At the PBEsol level, ordered AlAs₀.₈Sb₀.₂ (I4̄m2) (remark: doubtful) shows a directionally averaged hole effective mass (harmonic mean) of 0.235 m_0.
At the PBEsol level, chalcostibite CuSbS₂ (uniaxial [100] strain of +2.4%) shows an energy relative to the unstrained structure of 3.405 meV per atom and a σ (uniaxial, tension positive) of 2.276 GPa.
At the LDA level, Ag₂CuAsTe₄ (I4̄) (under biaxial strain of -1% in the (110) plane) shows an average volume per atom of 28.4 A^3/atom.
At the SevenNet-l3i5 (machine-learned potential) level, CaAu₄ZnIn (I4̄m2) shows a second-order elastic constant C44 of 7.13 GPa, a Poisson's ratio from the Hill-averaged bulk and shear moduli of 0.435, a polycrystalline longitudinal sound velocity of 2.922 km s⁻¹, a polycrystalline shear wave velocity of 0.991 km s⁻¹ and a Debye temperature from elastic constants of 123.2 K.
According to HSE12s, Y₃Ag₂AuCu₃In₃ (Imm2) has a calculated band gap of 0.00 eV.
At the PBEsol level, ordered Ba₀.₂₅Sr₀.₅Ca₀.₂₅O (Cmmm) shows a static relative permittivity of 25.0.
At the r²SCAN+D3(BJ) level, Au2BrI (P42cm) shows a calculated direct gap Eg,dir of 1.854 eV.
At the PBEsol level, SrAg₅ (F4̄3m) shows a density of states within about 0.2 eV of the Fermi energy of 0.486 states/eV per atom.
According to r²SCAN, Li₂In (I4/mmm) (in the unit cell of Mg₂In) has a ρ(300 K) of 14.8 uOhm cm.
According to LDA, ScNiCoIn (F4̄3m) has a magnetic moment of 0.00 μB/atom.
At the LDA level, HfYB4 (Pmmm) shows a density of states within about 0.2 eV of the Fermi energy of 0.200 states/eV per atom.
At the HSE06 level, Na₅Al₂ (R3̄m) shows a calculated band gap of 0.00 eV.
At the rev-vdW-DF2 level, GaAlO₃ (R3m) (0.5 GPa) shows a calculated band gap of 1.97 eV. In the lab, GaAlO3 (alloy, R-3c) shows a band gap of 6.45 eV (film, XPS energy-loss onset).
At the PBEsol level, CrB-type YGe ([010]–[100] shear strain: +2.4%) (remark: without LO-TO splitting) shows a highest optical phonon frequency at Γ of 212 cm⁻¹.
According to PBEsol, ZnSiN₂ (R3m) has an average volume per atom of 10.5 A^3/atom.
At the HSE06 level, Rb2AgIrCl6 (P-3m1) shows an average volume per atom of 30.0 A^3/atom.
At the r²SCAN level, LaTi₂Ir₂ (I4/mmm) shows a ρ(300 K) of 46.1 uOhm cm.
At the DD-PBE0 level, ordered BaTi₀.₅Zr₀.₅O₃ (Amm2) shows a calculated direct gap Eg,dir of 4.961 eV.
According to r²SCAN+D3(BJ)-ATM, KYO₂ (P6₃/mmc) (remark: without LO-TO splitting) has a highest optical phonon frequency at Γ of 524 cm⁻¹.
At the PET-OMat-S (machine-learned potential) level, ordered AgSe₀.₅S₀.₅ (Cm) shows a highest Γ-point phonon frequency of the simulation cell of 265.6 cm⁻¹ and a mixing enthalpy with respect to C2/m AgSe and C2/m AgS of 0.285 meV per atom.
At the PBEsol level, RbHS (P2₁/m) (under biaxial strain of -1.5% in the (010) plane) (remark: without LO-TO splitting) shows a highest optical phonon frequency at Γ of 2564 cm⁻¹.
At the LDA level, SbSeS (Cm) shows a calculated band gap of 0.75 eV.
At the vdW-DF2 level, H₄GeNCl₃ (R3) (0.5 GPa) shows a calculated direct gap Eg,dir of 2.534 eV.
According to r²SCAN, Rb₂K₂CdSb₂ (R3̄m) has an electron effective mass of 0.24 m_0.
At the PBEsol level, K₂HgBr₄ (C2/m) shows a highest Γ-point phonon frequency of the simulation cell of 181.7 cm⁻¹.
At the r²SCAN+rVV10+SOC level, Rb₂AgTlI₄ (P2/m) shows an average volume per atom of 41.0 A^3/atom.
At the r²SCAN level, ordered Ta₁.₅Nb₀.₅Mn (Fmm2) shows a density of states within about 0.4 eV of the Fermi energy of 1.121 states/eV per atom, a highest Γ-point phonon frequency of the simulation cell of 264.8 cm⁻¹ and a mixing enthalpy with respect to I4/mcm Nb₂Mn and I4/mcm Ta₂Mn of 70.95 meV per atom.
According to r²SCAN, ordered Ba₀.₅Sr₀.₅Cu₂ (P6/mmm) has a phonon contribution to the basal-plane electrical resistivity at 300 K of 11.85 uOhm cm, a ρc (phonon-limited, 300 K) of 31.55 uOhm cm, an electron-phonon coupling constant λ of 0.260 and an electron mean free path λ (300 K) of 12.77 nm.
At the LDA level, W2RhC (P63/mmc) shows a density of states within about 0.2 eV of the Fermi energy of 0.579 states/eV per atom.
According to PBEsol, Al₇P₄Sb₂As (P1) has a static relative permittivity of 11.9.
At the r²SCAN level, PdCu4Bi (F-43m) (on the lattice of PdCu4Sb) shows a lowest optical phonon frequency at Γ (imaginary shown as negative) of 73.59 cm⁻¹.
According to r²SCAN, ZnGaN₂ (P4̄m2) has a mass density of 5.862 g/cm^3, a mean nearest-neighbor separation of 1.944 Å, a mean bond length at the Zn site for 4-fold coordination of 1.991 Å and a mean bond length at the Ga site for 4-fold coordination of 1.929 Å.